Fe$_{3}$N (No. 20) by r2SCAN => crystallographic density D$_{x}$ 7.21 g/cm3, decomposition energy (negative if stable) 76 meV/atom, cohesive energy (E$_{coh}$) 4.71 eV atom⁻¹, Fermi-level density of states 0.44 per eV per atom; vs experiment: Fe3N (P6322): density 7.36 g/cm³
BaAg$_{2}$Mn(AsO$_{4}$)$_{2}$ (No. 147) by r²SCAN+rVV10 => shear elastic modulus 31 GPa, tensile modulus 83 GPa
CaSnGeO$_{5}$ (No. 15) by r2SCAN => E$_{f}$ -2.29 eV atom⁻¹
SrPbCl$_{2}$F$_{2}$ (No. 99), (100) surface by r2SCAN => γ$_{surf}$ 0.52 J/m^2
ZnInAsSe (No. 160) by HSE06 => theoretical E$_{g}$ 1.03 eV
YZrPd$_{6}$ (No. 123), (111) surface by r2SCAN => WF 4.07 eV
RhTe$_{7}$Se$_{32}$ (No. 1), (10-1) surface by r²SCAN+rVV10 (remark: perhaps lowered by a distortion) => γ$_{surf}$ 0.22 J/m^2
UV2Al20 (Fd-3m) by r2SCAN (remark: the magnetic order is undecided) => max. atomic moment 2.24 Bohr magnetons, μ$_{0M}$ 0.00 T, magnitude of the spin polarization at the Fermi level 0.00 %
Sc5MgGa3 (P63/mcm), (10-10) surface by RPBE => RPBE molecular adsorption energy of H$_{2}$O -0.67 eV
Zr$_{2}$Co (No. 140) by r2SCAN => crystallographic density D$_{x}$ 7.18 g/cm3, decomposition energy (negative if stable) 46 meV/atom, cohesive energy (E$_{coh}$) 5.54 eV atom⁻¹, Fermi-level density of states 0.85 per eV per atom
W$_{2}$CuAl$_{5}$ (No. 123) by r²SCAN+rVV10 => compression modulus 171 GPa
W$_{5}$Mo (No. 65) by r2SCAN => E$_{f}$ 0.01 eV atom⁻¹
Ba3Pb2MgO8 (Pm), neutral Pb vacancy by r2SCAN => M$_{tot}$(with vacancy) − M$_{tot}$(pristine) 0.00 Bohr magnetons
Hg$_{2}$CdTe$_{3}$ (No. 9) by HSE06 => theoretical smallest direct gap 0.41 eV, theoretical band gap in the presence of spin-orbit coupling 0.11 eV
CaAuGe (No. 62) by r2SCAN => crystallographic density D$_{x}$ 8.16 g/cm3, decomposition energy (negative if stable) 35 meV/atom, cohesive energy (E$_{coh}$) 3.88 eV atom⁻¹, Fermi-level density of states 0.43 per eV per atom
BiPt$_{2}$O$_{4}$ (No. 88) by r2SCAN => theoretical E$_{g}$ 0.00 eV
Ca7GaNb8F48 (P-1) by r2SCAN (remark: the magnetic order is undecided) => magnetization M 0.11 μB/atom
monoclinic ZrO$_{2}$, Ga on the Zr site by the study of a defect (r²SCAN, along one configuration coordinate) => full width at half maximum of the defect emission at 300 K 0.65 eV, total Huang-Rhys (HR) factor of the defect centre 23.2
V$_{25}$O$_{32}$ (No. 1) by r²SCAN+U => magnetization M 0.00 μB/atom
LaSc7Al24N32 (Cmm2) by r²SCANh => theoretical E$_{g}$ 3.63 eV
Ag$_{3}$AsSe$_{4}$ (No. 31) by r²SCAN+rVV10 => magnetization M 0.00 μB/atom
Ti2VO4 (P-1) by r²SCAN+U (remark: the magnetic order is undecided) => magnetization M 0.71 μB/atom
PbGe3Se4 (R3m) by r²SCAN+rVV10 => shear elastic modulus 16 GPa, tensile modulus 43 GPa
V$_{4}$AlC$_{3}$ MAX phase, dilute solid solution of silicon by r2SCAN => E$_{sol}$(Si_C) 3.53 eV, heat of solution of silicon on the carbon sublattice at the solubility limit 3.88 eV, relaxation volume of Si on the C site 10.2 Å^3
Ca$_{5}$Si$_{3}$ (No. 140), (112) surface by PBEsol => γ$_{surf}$ 0.79 J/m^2
Ba$_{2}$Nd$_{2}$Cu$_{2}$Ti$_{2}$O$_{11}$ (No. 123) by r2SCAN => compression modulus 147 GPa
K$_{2}$PtTe$_{2}$ (No. 71) by r²SCAN+rVV10 => theoretical E$_{g}$ 1.00 eV
Ca$_{3}$HfSi$_{2}$O$_{9}$ (No. 14) by an estimate of Ce³⁺'s light (r²SCAN+U ΔSCF and a learned potential's force constants) => Ce(III) luminescence Stokes shift (est.) 0.26 eV, estimated spectral width of each of the two luminescence bands of trivalent cerium at 300 K 205 meV
La2O2(CO3) (Ama2) by r2SCAN => magnetization M 0.00 μB/atom
ilmenite CdSnO$_{3}$ by HSE06 => theoretical smallest direct gap 2.92 eV; vs experiment: band gap 3.07 eV (ilmenite)
AcTe (Fm-3m), (100) surface by LDA => γ$_{surf}$ 0.50 J/m^2
NaTbP$_{2}$S$_{6}$ (No. 2) by HSE06 (remark: 4f levels left out) => theoretical E$_{g}$ 3.55 eV